Computed values

Task: estimate the rev-vdW-DF2 result for Hf₂SeS₃ [P3̄m1].
Answer: volume per atom 22.9 Å³ per atom

Task: estimate the r2SCAN meta-GGA result for NaIn₃F₆ [Fm3̄m].
Answer: volume per atom 16.1 Å³ per atom

Q: What does DFT (PBE) give for CuB₆S₂ [C2/m]?
A: The volume per atom is 10.8 Å³ per atom.

Q: What does r2SCAN meta-GGA give for BaRu₂C₂ [I4/mmm]?
A: The volume per atom is 16.4 Å³ per atom.

Q: What does r²SCAN+rVV10 give for MoBr3 [R-3c]?
A: The volume per atom is 26.1 Å³ per atom.
Experimentally, MoBr3 (Pmmn) has a volume of 28.53 Å³/atom (diffraction).

Q: What does r2SCAN meta-GGA give for HfFeRu₂ [Fm3̄m]?
A: The volume per atom is 15.0 Å³ per atom.

Task: estimate the r2SCAN meta-GGA result for CaMgIr₄B₄ [F222].
Answer: volume per atom 14.2 Å³ per atom

Q: What does r²SCAN+rVV10 give for MnNi2Pd [P4/mmm]?
A: The volume per atom is 12.3 Å³ per atom.